Na4TiP2O9 (Cmme), +2% uniaxial strain along [001] | PET-OMAD-S (machine-learned potential) | energy relative to the unstrained cell: 1.235 meV/atom | uniaxial stress, positive in tension: 1.592 GPa
Fe2CoNi (P4/mmm), -1% biaxial strain in the (001) plane | DFT (LDA) | net magnetic moment: 1.94 μB/atom
B2 nickel monoaluminide, -3% biaxial strain in the (110) plane | DFT (PBE) | density of states within about 0.2 eV of the Fermi level: 0.410 states/eV per atom | mean Fermi velocity: 7.068 10⁵ m/s | energy relative to the unstrained cell: 25.58 meV/atom | mean in-plane stress, positive in tension: -11.86 GPa
Ge2SiN4 (P21/m), +1% uniaxial strain along [100] | SevenNet-l3i5 (machine-learned potential) | volume: 12.0 Å³/atom
W5MoN6 (P-6m2), at 20 GPa | DFT (PBE) | change in volume: -4.794 %
Pb2FeNbO6 (P4/mmm), +2.4% biaxial strain in the (001) plane, other dimensions held | DFT (PBE) (remark: not the ground state) | net magnetic moment: 0.43 μB/atom
Ta2O5 (tantalum(V) oxide) (Cmmm), +2% biaxial strain in the (100) plane | GW (G0W0@PBE) | computed band gap: 3.34 eV; vs measured: unstrained Ta2O5 (phase not stated): band gap = 3.9 eV
Pt3Se4Te2 (C2/m), at 1.5 GPa | DFT (PBE) | volume: 22.3 Å³/atom
HfSnO4 (P-3m1) | hybrid DFT (HSE06) | computed band gap: 3.76 eV
ordered MoS0.25Se0.25Te1.5 (Pm), +1.5% uniaxial strain along [010] | DFT (r2SCAN) | hole mass (harmonic mean over directions): 1.568 m_e
NbCrSi (P3m1) | DFT (PBEsol) | resistivity times mean free path, ρλ (in the basal plane): 10.25 10⁻¹⁶ Ω m² | resistivity times mean free path, ρλ (along c): 8.121 10⁻¹⁶ Ω m²
CrWCuGa (P4mm), at 12 GPa | DFT (PBEsol) | net magnetic moment: 0.00 μB/atom
HfB2 (P6/mmm), at 16 GPa | DFT (PBEsol) | volume: 9.2 Å³/atom; vs measured: HfB2 (P6/mmm) at ambient pressure: volume = 9.90 Å³/atom (diffraction)
HfZr2N3 (P-3m1), +0.75% uniaxial strain along [0001] | DFT (PBEsol) | density of states within about 0.2 eV of the Fermi level: 0.309 states/eV per atom
antiperovskite Sr3PbO (Pm-3m) | DFT (PBEsol) | lattice constant a: 5.125 Å | density: 5.997 g/cm³ | mean distance to the nearest neighbour: 2.775 Å; vs measured: a = 5.15 Å (diffraction)
Bi5As3 (R3m) | PET-OMAD-S (machine-learned potential) | shear modulus (Hill average): 18.03 GPa | Young's modulus (Hill average): 47.33 GPa | elastic constant C11: 77.61 GPa | elastic constant C12: 33.28 GPa | elastic constant C13: 31.17 GPa | elastic constant C33: 45.97 GPa
TiFe6Si6 (P6/mmm) | DFT (r2SCAN) | net magnetic moment: 0.97 μB/atom
cubic CsO4Cl (F-43m) | DFT (PBE) (remark: doubtful) | hole mass (harmonic mean over directions): 4.233 m_e
InAlO3 (R32), -1% biaxial strain in the (10-10) plane | DFT (PBEsol) | volume: 10.4 Å³/atom
ordered W0.75Mo0.25S3 (P4) | PBE+U | hole mass (harmonic mean over directions): 3.859 m_e
CsAgO (I4/mmm) | PBE+D3(BJ) | mean electron effective mass: 0.39 m_e
β-beryllia | DFT (r2SCAN) | volume: 7.1 Å³/atom; vs measured: volume = 6.97 Å³/atom (diffraction)
SrSi6N8 (Imm2), -4.5% uniaxial strain along [001], other dimensions held | DFT (PBEsol) | computed band gap: 3.30 eV; vs measured: unstrained SrSi6N8 (Imm2): band gap = 3.6 eV (powder, diffuse reflectance edge)
FeNi3B2 (Fmm2), +1.5% biaxial strain in the (100) plane | DFT (PBE) | longest distance from B to its first shell of neighbours: 2.176 Å | strain normal to the (100) plane: -1.429 %
Fe3Ni3Cd2C2 (P4mm) | PET-OMat-S (machine-learned potential) | elastic constant C44: 58.13 GPa | Poisson's ratio (Hill average): 0.323 | longitudinal speed of sound in a polycrystal: 5.521 km/s | transverse speed of sound in a polycrystal: 2.823 km/s | elastic Debye temperature: 416.8 K
TiTa (Cmmm), +1% biaxial strain in the (010) plane, other dimensions held | DFT (r2SCAN) | density of states at the Fermi level: 1.739 states/eV per atom | mean Fermi velocity: 3.511 10⁵ m/s | energy relative to the unstrained cell: 3.485 meV/atom | mean in-plane stress, positive in tension: 3.173 GPa
double perovskite Ba2LuNbO6 | DFT (PBE) | computed smallest direct gap: 2.981 eV
PbGe (P6_3mc) | DFT (PBEsol) | elastic constant C33: 77.03 GPa | elastic constant C44: 16.83 GPa | Poisson's ratio (Hill average): 0.301 | longitudinal speed of sound in a polycrystal: 3.034 km/s | transverse speed of sound in a polycrystal: 1.620 km/s | elastic Debye temperature: 170.6 K
Ca3PbSe (Pm-3m), at 1 GPa | RPBE+D3 (remark: doubtful: differences from other cells or methods may come from unequal k-meshes, smearings or other settings) | longitudinal speed of sound in a polycrystal: 4.043 km/s | transverse speed of sound in a polycrystal: 2.397 km/s | elastic Debye temperature: 246.9 K
ordered Sn0.25Si0.75O2 (R3m) | DFT (PBE) | mean electron effective mass: 0.75 m_e
Sr2N (strontium subnitride) (R-3m) | DFT (LDA) (remark: doubtful: it includes the strain energy of another functional's geometry) | formation energy: -0.80 eV/atom
TaW3 (Ama2), +1.5% uniaxial strain along [001] | DFT (PBE) | longest distance from W to its first shell of neighbours: 3.210 Å | mean transverse strain: -0.527 %